cesium osmium bromide Cs<sub>2</sub>OsBr<sub>6</sub> (Fm-3m)
functional: r²SCAN
largest single-site spin moment (m<sub>max</sub>): 1.261 μ_B

BN (P-6m2), at 0.5 GPa
functional: GFN1-xTB (tight binding)
lowest zone-centre optic mode frequency (negative when imaginary): 15.52 1/cm

2H-GaP
functional: LDA
theoretical E<sub>g</sub> (direct): 1.259 eV
experiment: GaP (P63mc): band gap = 2.19 eV (nanostructure, film, 10 K, photoluminescence excitation)

RePtNiGa (F-43m)
functional: r²SCAN
remark: not the ground state
DOS near E<sub>F</sub> (about ±0.2 eV): 0.778 states/eV per atom
⟨v<sub>F</sub>⟩: 2.904 10⁵ m/s
spin polarization ratio near the Fermi energy: 22.25 %
largest single-site spin moment (m<sub>max</sub>): 1.572 μ_B

niobium platinum selenide NbPt<sub>2</sub>Se<sub>6</sub> (C2/m)
functional: LDA
mean atomic volume: 20.7 Å3/atom

Ga<sub>3</sub>Al<sub>3</sub>As<sub>2</sub>Sb<sub>4</sub> (Cm), ε<sub>biax</sub> = -2.4% in the (100) plane
functional: r²SCAN
CBM effective mass: 0.14 m₀

sodium silver iodide NaAg<sub>3</sub>I<sub>4</sub> (P-43m), ε<sub>biax</sub> = -0.75% in the (001) plane
functional: GFN1-xTB (tight binding)
mean atomic volume: 36.8 Å3/atom

Zr2Rh4AlSb (R-3m)
functional: r²SCAN
DOS near E<sub>F</sub> (about ±0.2 eV): 0.379 states/eV per atom

BaSrHfTiO<sub>6</sub> (F-43m), ε<sub>biax</sub> = -1.5% in the (001) plane
functional: PBEsol
remark: without LO-TO splitting
top zone-centre optical mode: 854 1/cm

intermetallic Ti<sub>2</sub>PdZn (P4/mmm), ε<sub>biax</sub> = +2% in the (001) plane
functional: PBEsol
lowest zone-centre optic mode frequency (negative when imaginary): 126.4 1/cm

silver tin antimonide Ag<sub>6</sub>SnSb (Pmm2)
functional: rev-vdW-DF2
mean atomic volume: 19.7 Å3/atom

Pt<sub>2</sub>Ru<sub>2</sub>GeSi<sub>3</sub> (Pm), ε<sub>biax</sub> = +1.5% in the (001) plane
functional: PBEsol
theoretical energy gap: 0.00 eV